DFT results

tetragonal O3RuSr in I4/mcm ((110) biaxial strain, ε = +1%) was studied in MACE-MPA-0 (machine-learned potential), where its E_strain equals 1.964 meV atom⁻¹ and its mean in-plane normal stress in the tension-positive convention equals 2.482 GPa.
Within PBE, HfNbO4 in Pc is found to have a crystallographic density D_x of 8.410 g/cc, a mean nearest-neighbor separation of 2.068 angstrom, a lattice parameter along the a axis of 5.021 angstrom, a b-axis lattice constant of 5.215 angstrom, a unit-cell edge length c of 5.059 angstrom and a β (conventional cell) of 90.48 deg.
Within optB88-vdW, AuGaTe2 in P3m1 (ε_biax = +2% in the (0001) plane, all other strains zero) is found to have a DOS near E_F (about ±0.2 eV) of 0.327 states/eV per atom, an E_strain of 8.500 meV atom⁻¹ and a mean in-plane normal stress in the tension-positive convention of 1.938 GPa.
AsGa3Sb2 in I-4m2 ((001) biaxial strain, ε = +4.5%) was studied in LDA, where its lattice parameter along the a axis equals 4.376 angstrom, its unit-cell edge length c equals 16.86 angstrom, its crystallographic density D_x equals 5.426 g/cc, its mean nearest-neighbor separation equals 2.585 angstrom, its minimum first-shell distance around As equals 2.535 angstrom and its maximum distance from As to its first-shell neighbors equals 2.535 angstrom.
Within SCAN, Ru5Pt in Pmmn is found to have a calculated band gap of 0.00 eV.
Ba4O7V2 in P2_1/c was studied in PBE+U, where its heat of formation equals -2.82 eV per atom.
Within rVV10, ordered Sn0.5Ge0.5Te in Pmn2_1 ((010) biaxial strain, ε = +1.6%) is found to have a mean atomic volume of 32.8 A^3/atom.
Within GFN1-xTB (tight binding), ordered WS1.5Se0.5 in P-3m1 ((0001) biaxial strain, ε = +2.4%) is found to have a mean atomic volume of 18.2 A^3/atom.
CoCuNi2 in C2/m ((001) biaxial strain, ε = +2%) was studied in PET-OMat-S (machine-learned potential), where its mean atomic volume equals 11.2 A^3/atom.
LiNbS3 in C2/m was studied in PBEsol, where its electron effective mass equals 0.50 m_0.
O6PbSrTi2 in Imm2 (under uniaxial strain of +3% in the [001] direction) was studied in PBE (remark: doubtful), where its hole effective mass (harmonic mean over directions) equals 1.214 m_0.
Within LDA, an atomically thin sheet of GeSb2Se2Te2 (remark: doubtful) is found to have a VBM depth below vacuum of 5.82 eV.
Experimentally, GaTe (C2/m) has a bulk modulus of 30 GPa (lattice constants under pressure). Within LDA, rock-salt GaTe is found to have a B_0 of 60 GPa.
Measurements on KAsO2 (Pbcm) find a volume of 18.03 Å³/atom (diffraction). Within MACE-MPA-0 (machine-learned potential), KAsO2 in R-3m is found to have a mean atomic volume of 14.7 A^3/atom.
Within r2SCAN, O2PbSnZn6 in Fm-3m (remark: doubtful: it includes the strain energy of another functional's geometry) is found to have a heat of formation of -0.11 eV per atom.
FePt2Cu in P4/mmm was studied in PBEsol (remark: not the ground state), where its net magnetic moment μ equals 0.99 Bohr magnetons per atom.
MnNi3Al2 in I4/mmm (I4/mmm order with 67% unlike pairs) was studied in LAK (remark: doubtful: it includes the strain energy of another functional's geometry), where its relative energy vs. P4/mmm ordering equals -11.11 meV atom⁻¹.
TaVO4 in Pmmm was studied in r2SCAN, where its mean atomic volume equals 11.1 A^3/atom.
Within vdW-DF-cx, ordered CsCl0.6Br0.4 in Cmmm is found to have an electron effective mass of 0.34 m_0.
As2CaCd2 in P-3m1 (ε_biax = +3% in the (0001) plane, all other strains zero) was studied in PBE, where its mean nearest-neighbor separation equals 2.871 angstrom, its minimum first-shell distance around Ca equals 3.156 angstrom and its maximum distance from Ca to its first-shell neighbors equals 3.156 angstrom.
An atomically thin sheet of ordered MoS0.5Se1.5 (uniaxial Δa/a_0 = +4%, with a the shortest lattice vector) was studied in GFN1-xTB (tight binding) (remark: without LO-TO splitting), where its highest-frequency Γ mode without LO–TO splitting equals 349 cm⁻¹.
In experiments on unstrained In0.5Ga0.5P (alloy, F-43m), the band gap is 1.9 eV (298 K, direct, disordered, lattice-matched to GaAs, spectroscopic ellipsometry). ordered In0.5Ga0.5P in P3m1 (under uniaxial strain of -1% in the [0001] direction) was studied in GW (G0W0 from PBE), where its calculated minimum direct band gap equals 1.270 eV.
Within r2SCAN, N3Ti2Zr in Immm ((001) biaxial strain, ε = +0.5%) is found to have a maximum distance from Zr to its first-shell neighbors of 2.238 angstrom and a lattice strain Δd/d_0 of the (001) planes of -0.320 %.
ordered Ga0.5Al0.5BN2 in Amm2 (+2% strain along the [100] axis, no transverse cell relaxation) was studied in PBEsol, where its hole effective mass (harmonic mean over directions) equals 0.647 m_0, its E_strain equals 5.042 meV atom⁻¹ and its σ_uniaxial (tensile > 0) equals 10.07 GPa.
Within PBEsol, Ag6AlSn in Pmm2 (remark: doubtful: it includes the strain energy of another functional's geometry) is found to have a heat of formation of -0.04 eV per atom.
Within MACE-MPA-0 (machine-learned potential), BrCs3I2 in P4/mmm ((001) biaxial strain, ε = +1.5%) (remark: without LO-TO splitting) is found to have a highest-frequency Γ mode without LO–TO splitting of 115 cm⁻¹.
Within rev-vdW-DF2, MgSnS2 in P4mm is found to have a crystallographic density D_x of 3.503 g/cc, a mean nearest-neighbor separation of 2.554 angstrom, a lattice parameter along the a axis of 4.912 angstrom, a unit-cell edge length c of 4.070 angstrom and a ⟨d_NN⟩ (Mg site, 4-fold coordination) of 2.474 angstrom.
Within PET-OMat-S (machine-learned potential), Pb3SnTe4 in R3m is found to have a G_H of 13.51 GPa, a Hill Young's modulus E_H of 35.20 GPa, a c11 of 54.04 GPa, a c12 of 19.21 GPa, a c13 of 23.23 GPa and a c33 of 33.62 GPa.
Within PET-MAD-S 1.6 (machine-learned potential), YInN2 in P4/mmm is found to have a G_H of 107.2 GPa, a Hill Young's modulus E_H of 263.2 GPa, a c11 of 321.5 GPa, a c12 of 73.07 GPa, a c13 of 91.17 GPa and a c33 of 297.9 GPa.
Within PBE, Ta4NbC5 in P-6m2 is found to have a DOS near E_F (about ±0.2 eV) of 0.786 states/eV per atom.
Within PET-OMAD-S (machine-learned potential), HfZrO4 in Pc is found to have a mean atomic volume of 11.5 A^3/atom.
Within PBEsol, GeMgO5Ti in Amm2 is found to have a G_H of 75.05 GPa, a Hill Young's modulus E_H of 196.3 GPa, a Poisson's ratio (Voigt–Reuss–Hill average) of 0.308, an aggregate compressional wave velocity V_P of 8.004 km s⁻¹ and a transverse sound velocity v_t of the polycrystalline aggregate of 4.216 km s⁻¹.